Simulation summary

At the PBEsol level, Al3As2Sb (I-4m2) (remark: without LO-TO splitting) shows a highest optical phonon frequency at Γ of 365 cm-1.

At the PET-OMAD-S (machine-learned potential) level, rutile SnO2 (P4_2/mnm) (at 1.5 gigapascals) (remark: without LO-TO splitting) shows a highest optical phonon frequency at Γ of 734 cm-1. Measurements on SnO2 (rutile, P42/mnm) at ambient pressure find a highest zone-centre phonon of 782 cm⁻¹ (single crystal, B2g).

According to PET-OMAD-S (machine-learned potential), marcasite-type RuP2 (remark: without LO-TO splitting) has a highest optical phonon frequency at Γ of 508 cm-1.

At the PBEsol level, Cs2ZrCl6 (Fm-3m) (remark: without LO-TO splitting) shows a highest optical phonon frequency at Γ of 318 cm-1.

At the MACE-MPA-0 (machine-learned potential) level, AlBPSb (P3m1) (remark: without LO-TO splitting) shows a highest optical phonon frequency at Γ of 452 cm-1.

According to PBEsol, HfSiC2 (P-4m2) (uniaxial [100] strain of -2%) (remark: without LO-TO splitting) has a highest optical phonon frequency at Γ of 758 cm-1.

At the PBEsol level, rock-salt SrS (Fm-3m) ((111) in-plane biaxial strain of +1.5%) (remark: without LO-TO splitting) shows a highest optical phonon frequency at Γ of 178 cm-1. Measurements on unstrained SrS (NaCl type, Fm-3m) find a zone-centre TO phonon of 194 cm⁻¹.

At the PBE level, MoP (I4_1md) (with the lattice vectors of TaP) (remark: without LO-TO splitting) shows a highest optical phonon frequency at Γ of 385 cm-1. Measurements on unstrained MoP (P-6m2) find a highest zone-centre phonon of 409 cm⁻¹ (single crystal, Raman at room temperature).